formula; symmetry; system; measured; theory; remark; heat of formation [eV/atom]
Y3Ni2AuAl3; P-62m; -; -; OFR2; doubtful: it includes the strain energy of another functional's geometry; -0.65
LaYCu4Si4; #65; -; -; r2SCAN; -; -0.62
LuGaCl6; #5; -; -; rev-vdW-DF2; -; -1.79
CoNi3SiGe; #187; -; -; RPA@r2SCAN; -; -0.24
BaMoS4; #88; -; -; LAK; doubtful: it includes the strain energy of another functional's geometry; -1.28
Hf4MnGa; P4/mcc; -; -; r2SCAN; -; -0.17
CoIrGeSi3; #160; -; -; MACE-MPA-0 (machine-learned potential); -; -0.38
Cs3AlF6; I4/mmm; -; -; LDA; doubtful: it includes the strain energy of another functional's geometry; -3.29
Mg3La3RuPd2; #189; -; -; r2SCAN+rVV10; -; -0.47
Ni2Cu7; #71; -; -; r2SCAN; -; 0.02
AlTaNi2; #123; -; -; r2SCAN; -; -0.44
La4PTe2O; #10; -; -; LAK; doubtful: it includes the strain energy of another functional's geometry; -1.98
Ti7InN2; Fm-3m; -; -; AM05; -; -0.88
Hf2V6SiGe3; #5; -; -; LDA; doubtful: it includes the strain energy of another functional's geometry; -0.32
TiTe5; Cmmm; -; -; PBEsol; -; -0.20
PdSnSe4; #12; started as C2/m; -; rVV10; -; -0.29
CrB-type YGe; -; -; -; r2SCAN; -; -1.00
Sc6SnTe4S; #12; -; -; optB88-vdW; doubtful: it includes the strain energy of another functional's geometry; -1.24
wurtzite-stannite Cu2ZnSnS4; -; -; Cu2ZnSnS4 (I-4): formation enthalpy = -467.6 kJ/mol; BLYP; doubtful: it includes the strain energy of another functional's geometry; -0.50
TiRu5CoAl5; I-4m2; -; -; rSCAN; doubtful: it includes the strain energy of another functional's geometry; -0.73
LaMnNP; #129; spins ferromagnetic; -; RPA@PBEsol; doubtful: it includes the strain energy of another functional's geometry; -1.12
Ru8Ni; #139; -; -; HSE06; -; 0.17
Cd3Zn5S6Te2; #156; -; -; r2SCAN+rVV10+SOC; -; -0.78
LaMnC2; #76; -; -; optPBE-vdW; doubtful: it includes the strain energy of another functional's geometry; -0.30
Pb2HgZnSe4; #47; -; -; LDA; doubtful: it includes the strain energy of another functional's geometry; -0.30
Hf2WNi4Ge4; #71; -; -; r2SCAN; -; -0.38
Cu6SbSn; #187; -; -; r2SCAN; -; 0.06
In2B3P4Sb; #8; -; -; PBEsol; -; 0.04
Zr3Rh4Ni; P4/mmm; -; -; MS1; doubtful: it includes the strain energy of another functional's geometry; -0.63
W3AgO8; #12; -; -; LDA; doubtful: it includes the strain energy of another functional's geometry; -1.94
Hf2GeSiO8; #10; -; -; TPSS; doubtful: it includes the strain energy of another functional's geometry; -2.78
BaNi2Si; #160; -; -; r2SCAN; -; -0.35